First-principles data

## tetragonal Y₄Ru₃Cl₂ in I4/mmm
r2SCAN+rVV10 results
formation energy: -0.9 eV atom⁻¹

## monoclinic NbSe₂Br₂ in C2/m
r2SCAN+rVV10, averaged at 300 K results
direction-averaged hole mass: 2.00 m_0

## hexagonal K₆PdTe₂ in P-62m
DFT (r2SCAN) results
D_calc: 2.84 g/cm3
E_compound − E_competing phases: 55 meV per atom
atomization energy per atom: 2.30 eV atom⁻¹

## triclinic ScP₃O₈F₂ in P1
DFT (r2SCAN) results
remark: without LO-TO splitting
ω_max(Γ): 1242 1/cm

## hexagonal Na₂Zn₂AsP in P-6m2
r2SCAN+rVV10 results
calculated Kane energy parameter of the lowest vertical band-to-band transition: 6.42 eV

## orthorhombic LiGaAl in Cmcm
DFT (r2SCAN) results
volume: 16 A^3/atom

## rhombohedral NaBiSe₂ in R-3m
DFT (r2SCAN) results
net spin moment: 0.0 μB per atom

## NaBBr4 in I-42m
r2SCAN+rVV10 results
minimum optical vibrational frequency: 43 1/cm
maximum phonon frequency ω_max at Γ (with NAC): 618 1/cm
frequency of Na vibrating in phase with its periodic images: 103 1/cm

## LiMgH3 in Pna21
DFT (r2SCAN) results
net spin moment: 0.0 μB per atom

## 1T-SnS₂
r2SCAN+rVV10 with independent particles and r2SCAN+rVV10's gap results
high-frequency dielectric constant ε∞ in the independent-particle approximation: 7.57
variation of the optical absorption onset with polarisation: 0.04 eV
measured: electronic permittivity 7.6 (in the basal plane)

## hexagonal Ga₂SeS in P6₃mc, carriers: holes
full matrix elements in PBEsol, on HSE06's bands results
μp (full-matrix-element calculation): 81 cm²/Vs

## orthorhombic SrHfSeS₂ in Pnma
an optimally tuned hybrid (PBE-based, with a spin-orbit correction) results
calculated direct–fundamental bandgap difference (optimally tuned hybrid functional): 0.00 eV

## tetragonal CaAl₄ in I4/mmm
PBEsol with the coupling to phonons results
Sommerfeld coefficient: 5.86 mJ/(mol K²)

## SrMo2O6 in Fm-3m
DFT (r2SCAN) results
volume: 13 A^3/atom

## K2ZnSbCl in P63/mmc
hybrid DFT (HSE06) results
calculated direct gap Eg^dir: 1.47 eV
calculated band gap in the presence of spin-orbit coupling: 1.26 eV
D_calc: 3.13 g/cm3
E_compound − E_competing phases: 3 meV per atom

## tetragonal KNaLi₁₂S₇ in I4mm
the Bethe-Salpeter equation (on r2SCAN's bands) results
singlet–triplet energy gap ΔEST: 75.3 meV
lowest singlet exciton binding energy from the Bethe–Salpeter equation: 0.355 eV
E(first non-dark singlet) − E(S1): 0.000 meV

## cubic La₃Sb in Pm-3m
isotropic Eliashberg theory in PBEsol results
superconducting transition temperature from isotropic Eliashberg theory: 4.5 K

## wurtzite ZnTe
DFT (r2SCAN) results
hydrostatic piezoelectric strain constant: 0.7 pC/N
minimum principal strain per unit electric field along the polar axis: -0.5 pC/N
largest shear piezoelectric strain constant: 1.8 pC/N
highest piezoelectric coupling k² for thickness-shear vibration: 0.1 %

## ZrTc in Pm-3m
DFT (r2SCAN) results
volume: 18 A^3/atom

## triclinic TlSbSe₂ in P1
r2SCAN+rVV10 results
net spin moment: 0.0 μB per atom

## A15 Nb3Pt in Pm-3n
DFT (r2SCAN) results
formation energy: -0.5 eV atom⁻¹

## orthorhombic LaTiO₃F in Cmc2₁
DFT (r2SCAN) results
D_calc: 5.51 g/cm3
E_compound − E_competing phases: 42 meV per atom
atomization energy per atom: 6.74 eV atom⁻¹

## tetragonal Sc₂GeS in I4₁/amd
DFT (r2SCAN) results
electrical resistivity at 300 K: 25 μΩ-cm

## tetragonal BaSnOTe in P4/nmm
DFT (r2SCAN) results
calculated direct gap Eg^dir: 1.45 eV

## cubic TaV₂Os in Fm-3m
DFT (r2SCAN) results
volume: 14 A^3/atom

## La2RuH6 in Fm-3m
a learned potential, which relaxed it where DFT didn't results
MLFF-relaxed volume: 11.51 A^3/atom
formation energy of the structure optimised solely with a machine-learnt potential: -0.519 eV atom⁻¹
E_hull (ML potential only, no DFT relaxation): 48 meV per atom

## cubic TlNbO₃ in Pm-3m
DFT (r2SCAN) results
D_calc: 8.62 g/cm3
E_compound − E_competing phases: 92 meV per atom
atomization energy per atom: 5.64 eV atom⁻¹

## Na6(CN2)2ClF in P-3m1
HSE06, of the electrons alone, at long wavelengths results
optical birefringence: 0.231
refr. index: 1.566

## monoclinic BaSn(BO₃)F in Pm
hybrid DFT (HSE06) results
calculated band gap: 2.8 eV

## rhombohedral Ge₂TeSe in R3m
an independent-particle absorption spectrum (r2SCAN, shifted to G0W0's gap) results
optical absorption coefficient α at 1064 nm: 12.59 per μm
birefringence Δn at 1064 nm: 1.655
refractive index n (λ = 1064 nm): 5.12
calculated blueshift of the optical absorption onset from the electronic band gap: 0.54 eV

## CuIn5S8 in F-43m
DFT (r2SCAN) results
formation energy: -0.7 eV atom⁻¹

## YSc2S3 in P63/mmc
DFT-PBEsol results
Allen–Dynes logarithmic average frequency: 20.8 meV
London penetration depth λL in the clean limit: 61 nm
intrinsic coherence length ξ0: 275 nm
Fermi-surface variation of the superconducting energy gap Δ: 42 %
λ⟨ω²⟩: 294 meV²